{"formula": "diamond-cubic Ge", "sg": "Fd-3m", "case": "(001) surface, 10.0 Å film, hydrogen-capped", "xc": "GGA-PBEsol", "film thickness t between the outermost non-hydrogen atom centers [angstrom]": 8.422, "smallest separation between two non-hydrogen atoms [angstrom]": 2.441}
{"formula": "calcium magnesium telluride (CaMgTe2)", "sg": "P3m1, no. 156", "xc": "GGA-PBEsol", "formation energy [eV/atom]": -1.0}
{"formula": "cubic Laves phase ZrNi2", "case": "neutral Zr vacancy defect, nickel-rich, 24 atoms/cell", "xc": "GGA-PBE", "defect formation enthalpy ΔH_f [eV]": -0.8}
{"formula": "orthorhombic PdGe", "xc": "GGA-PBE", "remark": "doubtful: it includes the strain energy of another functional's geometry", "formation energy [eV/atom]": -0.4}
{"formula": "BiSbSe2Te", "sg": "R3m, no. 160", "case": "Br on the Te site, on 1 of 7 sublattice sites", "xc": "PBE+D3(BJ)", "substitution energy [eV]": -0.1}
{"formula": "intermetallic Mo3Sn", "sg": "P63/mmc, no. 194", "xc": "GGA-PBE", "mean density of states in a window of roughly ±0.2 eV centred on E_F [states/eV per atom]": 0.642}
{"formula": "BaSrMn2O6", "sg": "P-6m2", "xc": "HSE06 hybrid DFT", "remark": "not the ground state", "highest spin magnetic moment among all atomic sites [Bohr magnetons]": 2.920}
{"formula": "IrRh2Al3", "sg": "C2/m", "case": "(001) surface, 19.0 Å film", "xc": "PET-OMat-S (machine-learned potential)", "E_surf [J m⁻²]": 1.7}
{"formula": "sodium aluminum silicide (NaAlSi)", "case": "(100) thin film, ca. 8 Å thick, outermost aluminum exchanged for tin", "xc": "PBE+D3(BJ)", "remark": "doubtful", "mean density of states in a window of roughly ±0.2 eV centred on E_F [states/eV per atom]": 0.158}
{"formula": "Hf2Se3Te", "sg": "P3m1", "case": "Cl substituting for Se (site 1 of 3), 1 in 12", "xc": "PET-MAD-S 1.6 (machine-learned potential)", "remark": "doubtful: it includes the strain energy of another functional's geometry", "substitution energy [eV]": -0.9}
{"formula": "zirconium molybdenum nitride (ZrMoN2)", "sg": "P-6m2, no. 187", "case": "neutral Zr vacancy defect, supercell size: 36 atoms", "xc": "WC", "mean density of states in a window of roughly ±0.4 eV centred on E_F [states/eV per atom]": 0.291}
{"formula": "In(001) surface", "sg": "Fm-3m, no. 225", "case": "7.0 Å thick film", "xc": "GGA-PBE", "remark": "doubtful", "mean density of states in a window of roughly ±0.2 eV centred on E_F [states/eV per atom]": 0.381}
{"formula": "sinoite (Si2N2O)", "case": "C on the N site, on 1 of 12 sublattice sites", "xc": "optB88-vdW", "total spin moment m_s of the cell [Bohr magnetons]": 1, "highest spin magnetic moment among all atomic sites [Bohr magnetons]": 0.578}
{"formula": "Sb2S3", "sg": "Pnma, no. 62", "case": "nanosheet, number of layers: 1", "xc": "HSE06@PBE", "calculated E_g^dir [eV]": 1.907, "observed": "bulk Sb2S3 (Pnma): smallest direct gap = 1.72 eV (single crystal, optical absorption)"}
{"formula": "Zn5S2Se2Te", "sg": "I-4m2", "xc": "GGA-PBE", "effective mass of electrons [mₑ]": 0.11}
{"formula": "ilmenite-type MgGeO3(0001) surface", "case": "9.3 Å thick film", "xc": "GGA-PBEsol", "ionisation energy [eV]": 5.8}
{"formula": "HfSSe", "sg": "P3m1, no. 156", "case": "nanosheet, number of layers: 1", "xc": "DFT-LDA", "remark": "doubtful: it includes the strain energy of another functional's geometry", "formation energy [eV/atom]": -1.5}
{"formula": "Ga4AlPAs4", "sg": "Imm2, no. 44", "xc": "r2SCAN meta-GGA", "effective mass of electrons [mₑ]": 0.09}
{"formula": "NiAs-type LaI", "xc": "GGA-PBE", "length of lattice vector a [angstrom]": 3.977, "length of lattice vector c [angstrom]": 9.711, "density ρ [g/cm³]": 6.637, "mean NN distance [angstrom]": 3.342, "shortest interatomic distance [angstrom]": 3.342, "observed": "a = 3.929, c = 9.712 Å (diffraction)"}
{"formula": "indium gallium aluminum nitride (InGaAl2N4)", "sg": "Cm, no. 8", "case": "neutral Ga self-interstitial, 32-atom cell, chemical potentials of the pure elements", "xc": "GGA-PBEsol", "defect formation enthalpy ΔH_f [eV]": 6.9}
{"formula": "platinum arsenide (PtAs)", "sg": "P63/mmc, no. 194", "case": "(11-20) slab, 5.8 Å thick film", "xc": "r²SCAN+rVV10", "calculated band-gap energy [eV]": 0.0}
{"formula": "titanium germanide (TiGe)", "sg": "P63/mmc, no. 194", "case": "(0001) slab, 10.1 Å thick film", "xc": "GGA-PBEsol", "D(E_F) [states/eV per atom]": 0.279}
{"formula": "zirconium tungsten sulfide (ZrWS4)", "case": "nanosheet", "xc": "GGA-PBEsol", "electron work function [eV]": 5.4}
{"formula": "intermetallic Ta3Al5", "sg": "P4/mmm, no. 123", "xc": "DFT-LDA", "mean density of states in a window of roughly ±0.4 eV centred on E_F [states/eV per atom]": 0.445}
{"formula": "tin platinum selenide (SnPt2Se6)", "sg": "P-3m1, no. 164", "xc": "r²SCAN+D3(BJ)", "formation energy [eV/atom]": -0.4}
{"formula": "V2CO(11-20) surface", "sg": "R-3m, no. 166", "case": "7.3 Å thick film", "xc": "DFT-LDA", "mean density of states in a window of roughly ±0.2 eV centred on E_F [states/eV per atom]": 0.838}
{"formula": "magnesium tin sulfide (Mg2SnS3)", "sg": "Immm, no. 71", "case": "(010) slab, 5.5 Å thick film", "xc": "SevenNet-l3i5 (machine-learned potential)", "E_surf [J m⁻²]": 0.1}
{"formula": "inverse perovskite K3AuO", "xc": "LAK", "V/N [Å3/atom]": 29, "observed": "volume = 28.78 Å³/atom (diffraction)"}
{"formula": "magnesium zinc oxide (MgZn4O5)", "sg": "C2/m, no. 12", "case": "(100) slab, 17.4 Å thick film", "xc": "DFT-LDA", "ionisation energy [eV]": 5.0}
{"formula": "InBP2(11-20) surface", "sg": "R3m, no. 160", "case": "7.3 Å thick film", "xc": "PET-MAD-S 1.6 (machine-learned potential)", "E_surf [J m⁻²]": 0.3}
{"formula": "magnesium indium aluminum oxide (MgInAlO4)", "sg": "R3m, no. 160", "case": "(11-20) slab, 6.6 Å thick film", "xc": "GGA-PBEsol", "CBM depth below vacuum [eV]": 4.0}
{"formula": "bismuth telluride (Bi2Te3)", "sg": "R-3m, no. 166", "case": "nanosheet, number of layers: 1", "xc": "revPBE+D3(BJ)", "calculated E_g^dir [eV]": 1.354, "observed": "bulk Bi2Te3 (R-3m): smallest direct gap = 0.18 eV"}